Calculations on HfNbS2Te2 in P2/m, No. 10 with DFT-LDA yield a density of states within about 0.2 eV of the Fermi level of 0.544 states/eV per atom.

With HSE06 hybrid DFT, we obtain for a cerium substitutional on zirconium in cubic perovskite BaZrO3 (sublattice concentration 1/7) a theoretical widest gap near the Fermi level of 4.499 eV and a theoretical gap between filled and empty levels of 4.499 eV. Experimentally, undoped BaZrO3 (Pm-3m) has a band gap of 5.02 eV (powder, diffuse reflectance).

With r2SCAN meta-GGA, we obtain for a sodium substitutional on potassium in FrKCl2 in R-3m, No. 166 (sublattice concentration 1/7) a lattice constant a of 4.658 Å, a lattice constant c of 23.66 Å, a mean distance from the doped site to its 6 nearest neighbours of 3.015 Å and a change in volume per atom of -2.168 %.

Calculations on La2Ni2Zn in Immm, No. 71 with r2SCAN+rVV10+SOC yield a density of states within about 0.4 eV of the Fermi level of 0.748 states/eV per atom.

Calculations on ordered Cd0.6Zn0.4Se0.2Te0.8(100) in I-4m2, No. 119 (6.6 Å thick) with HSE06 hybrid DFT yield an electron affinity of 3.7 eV.

With HSE06 hybrid DFT, we obtain for ordered Sn0.125Ge0.875 in Imm2, No. 44 a density of states within about 0.4 eV of the Fermi level of 0.031 states/eV per atom.

With DFT-LDA, we obtain for an iodine substitutional on tellurium (site 1 of 2) in Sn5Te6 in C2/m, No. 12 (sublattice concentration 1/18) a density of states within about 0.4 eV of the Fermi level of 0.489 states/eV per atom.

With DFT (PBEsol), we obtain for Ti4InC2P in P-6m2 a density of states within about 0.2 eV of the Fermi level of 0.510 states/eV per atom, a shear modulus (Hill average) of 109.2 GPa, a Young's modulus (Hill average) of 266.7 GPa, an elastic constant C11 of 297.6 GPa, an elastic constant C12 of 87.58 GPa and an elastic constant C13 of 92.43 GPa.

With r2SCAN meta-GGA, we obtain for a (110) film of ScPd (about 9 Å thick, with Y for the outermost Sc) a work function of 2.3 eV.

With HSE06 hybrid DFT, we obtain for ordered Hg0.5Zn0.5S0.25Te0.75(010) in Cm, No. 8 (6.5 Å thick) a theoretical band gap of 2.2 eV.

With r2SCAN meta-GGA, we obtain for Cu2HgGeS3Se in Cm, No. 8 a theoretical smallest direct gap of 0.240 eV.

With r2SCAN meta-GGA, we obtain for a titanium substitutional on scandium in a sheet of ScOBr (sublattice concentration 1/8) an electron affinity of 4.5 eV.